[DFT-r2SCAN] WNi₄ (space group No. 87), biaxial ε∥ = -3%, (110) plane: volume = 11 Å3/atom; vs lab value: unstrained WNi4 (I4/m): volume 11.67 Å³/atom (diffraction)
[DFT-HSE06] Mo₂As₃ (space group No. 12), +1% axial strain in the [001] direction: DOS near EF (about ±0.2 eV) = 0.224 states/eV per atom
[MACE-MPA-0 (machine-learned potential)] Fe₇Mn (space group No. 65): bulk modulus = 165 GPa
[PBEsol+DMFT] CoNi₅Cu₄ (space group No. 123), -2.4% axial strain in the [100] direction: largest persistent d-electron local moment in the paramagnet = 0.992 Bohr magnetons, largest instantaneous d-shell magnetic moment = 1.644 Bohr magnetons, mass enhancement m*/m = 2.170
[DFT-r2SCAN] Sn₂Pb₆Se₆TeS (space group No. 44): volume = 29 Å3/atom
[DFT-PBEsol] NiIn4 (space group I4/mmm): E_form = 0.0 eV/atom
[SevenNet-0 (machine-learned potential)] CsUAuTe₃ (space group No. 63), biaxial ε∥ = +2.4%, (010) plane: elastic strain energy = 4.484 meV/atom, average in-plane stress (σxx + σyy)/2 (tensile > 0) = 0.775 GPa
[PET-OMat-S (machine-learned potential)] Cu₅RuAl₆ (space group No. 65): bulk modulus = 131 GPa